DFT results

Compound & Symmetry & System & Method & Remark & Result & expt. \\
\hline
monoclinic ScAlO3 & C2/c & pressure: 4 GPa & GGA-PBE & - & calculated smallest direct gap 3.998 eV & - \\
ZrSnTe4 & - & ultrathin sheet & revPBE & - & work function 5.18 eV & - \\
rhombohedral ordered Ga0.5Al0.5P & R3m & - & PET-OMat-S (machine-learned potential) & - & bulk modulus 78 GPa & - \\
tetragonal TiCu2Al & P4mm & - & PET-OMat-S (machine-learned potential) & - & volume 13.9 Å³ per atom & TiCu2Al (Fm-3m): volume = 13.66 Å³/atom (diffraction) \\
triclinic ordered Si1.25Ge1.75N4 & P1 & - & revPBE & - & electron effective mass 0.45 electron masses & - \\
rhombohedral Sn2Pb5Si & R3m & - & PW91 & - & formation energy 0.26 eV per atom & - \\
monoclinic ZrPtS4 & P2/m & -0.75% (100) biaxial strain & PET-OMAD-S+D3(BJ) (machine-learned potential) & - & volume 18.2 Å³ per atom & - \\
trigonal In3GaSe3S & P3m1 & -1% (0001) biaxial strain & r2SCAN+D3(BJ) & - & lattice constant a 3.873 Å; lattice constant c 16.73 Å; density 5.220 g/cm³; mean distance to the nearest neighbour 2.559 Å; shortest distance from In to its first shell of neighbours 2.521 Å; longest distance from In to its first shell of neighbours 2.784 Å & - \\
cubic perovskite CaNbO3 & Pm-3m & - & LDA & doubtful & density of states within about 0.2 eV of the Fermi level 0.236 states/eV per atom & - \\
antiperovskite Ti3TlC & - & constrained to the Ti3AlC lattice & GGA-PBEsol & - & mean distance to the nearest neighbour 2.242 Å; mean distance from the Tl site to its 12 nearest neighbours 2.928 Å & - \\
trigonal Hg2Zn2SeSTe2 & P3m1 & [0001] axis strained uniaxially by +1.5% & GGA-PBEsol & - & energy relative to the unstrained cell 1.460 meV/atom; uniaxial stress, positive in tension 1.195 GPa & - \\
monoclinic HgZn5Se6 & Pm & +2% (001) biaxial strain & LDA & - & volume 23.4 Å³ per atom & - \\
tetragonal BaYMn2O5 & P4/mmm & antiferromagnetic order between adjacent (001) planes & LDA & - & magnetic moment 0.00 μB per atom & BaYMn2O5 (P4/nmm): saturation moment per atom = 0.1056 μB (powder, magnetization) \\
tetragonal KLi2PS4 & I-42m & - & LDA & - & formation energy -1.16 eV per atom & - \\
Pb2LaNbO6 & Pmm2 & -2% uniaxial strain along [001] & MACE-MPA-0 (machine-learned potential) & - & energy relative to the unstrained cell 0.656 meV/atom; uniaxial stress, positive in tension -0.569 GPa & - \\
orthorhombic NaLiB2Cl8 & Amm2 & - & HSE06@PBE & - & calculated smallest direct gap 7.137 eV & - \\
rhombohedral V2CO & R-3m & +2% (0001) biaxial strain & r²SCAN & - & density of states at the Fermi level 0.500 states/eV per atom; mean Fermi velocity 3.942 10⁵ m/s & - \\
tetragonal CaMgS2 & P4/mmm & - & PET-MAD-S 1.6 (machine-learned potential) & without LO-TO splitting & highest zone-center phonon 324 cm⁻¹ & - \\
orthorhombic ordered Sr0.75Ca0.25Se & Cmmm & - & GGA-PBE & - & volume 30.1 Å³ per atom & - \\
trigonal GaAl2Bi3 & P3m1 & - & GGA-PBE & doubtful & density of states within about 0.2 eV of the Fermi level 0.031 states/eV per atom & - \\
trigonal Ti2VS2Se4 & P3m1 & - & PBE+D3(BJ) & - & density of states within about 0.2 eV of the Fermi level 0.359 states/eV per atom; spin polarisation near the Fermi level 18.02 %; largest spin moment on one atom 0.999 μB & - \\
orthorhombic Pb2In2O5 & Ima2 & - & GGA-PBE & - & hole mass (harmonic mean over directions) 1.326 m_e & - \\
rhombohedral Sb & R-3m & [11-20] axis strained uniaxially by -0.5% & MS2 & doubtful & density of states within about 0.2 eV of the Fermi level 0.115 states/eV per atom & - \\
cubic InF3 & Fm-3m & constrained to the BiF3 lattice & WC & - & density of states within about 0.2 eV of the Fermi level 0.057 states/eV per atom & - \\